First-principles data

Formula & Space group & Functional & Result & experimental value \\
\hline
intermetallic ScMnNi$_{2}$ & Fm$\bar{3}$m & r²SCAN & highest magnetic moment on any atom 3.91 μB; magnetization 1.05 T; absolute spin polarisation at the Fermi level 38 %; energy advantage of parallel spin alignment over the best alternative arrangement 13 meV per magnetic atom & - \\
intermetallic UOs$_{2}$ & Fd$\bar{3}$m & r²SCAN & highest magnetic moment on any atom 1.90 μB; magnetization 0.44 T; absolute spin polarisation at the Fermi level 54 %; energy advantage of parallel spin alignment over the best alternative arrangement 36 meV per magnetic atom & - \\
intermetallic ZrNbZn$_{4}$ & F$\bar{4}$3m & r²SCAN & highest magnetic moment on any atom 0.88 μB; magnetization 0.00 T; absolute spin polarisation at the Fermi level 0.0 %; energy advantage of parallel spin alignment over the best alternative arrangement -44 meV per magnetic atom & - \\
BaFMnSb & P4/nmm & r²SCAN & highest magnetic moment on any atom 4.19 μB; magnetization 0.00 T; energy advantage of parallel spin alignment over the best alternative arrangement -318 meV per magnetic atom & ordered moment = 3.66 μB (for Mn, at 4 K, by neutron diffraction, on a powder) \\